First-principles data

Calculations on cubic ScAu₂Zn (Fm-3m) with r2SCAN yield a density of states within about 0.4 eV of the Fermi energy of 0.449 states/eV per atom.
Calculations on cubic BaMgGe (P2₁3) with r2SCAN yield a unit cell dimension a of 7.266 angstrom.
With PBEsol, we obtain for trigonal Sr₃As₂ (P-3m1) a lowest zone-center optical phonon frequency (negative if imaginary) of 89.67 cm-1.
With SG4, we obtain for hexagonal BaIr₂Ga₉ (P6/mmm) a density of states within about 0.4 eV of the Fermi energy of 0.201 states/eV per atom.
Calculations on a neutral Sc-on-Ga antisite (next to 5 Ga, 5 Ni and 2 Sc) in ScNi5Ga7 (C2) (26-atom cell, from the pure elements) with r2SCAN yield a ΔEf of 0.18 eV.
With HSE06, we obtain for Sc substituting for Ba in Ba2LaRuO6 (P-1) (1 in 6) (remark: not the ground state) a computed E_gap (HOMO-LUMO) of 0.795 eV, a net spin magnetisation per cell of 8 μ_B and a maximum site-projected spin moment of 2.170 μ_B.
With PBEsol, we obtain for substitutional barium on the cesium site (BaCs) in hexagonal CsCaAt₃ (P6₃/mmc) (1 in 6) (remark: doubtful) a net spin magnetisation per cell of 0.482 μ_B and a maximum site-projected spin moment of 0.040 μ_B.
With HSE06, we obtain for alpha-PbO2-type GeO₂ (Pbcn) a computed largest energy gap near the Fermi level of 3.982 eV and a computed E_gap (HOMO-LUMO) of 3.982 eV. In the lab, GeO2 (rutile, P42/mnm) shows a band gap of 4.6 eV (single crystal, spectroscopic ellipsometry).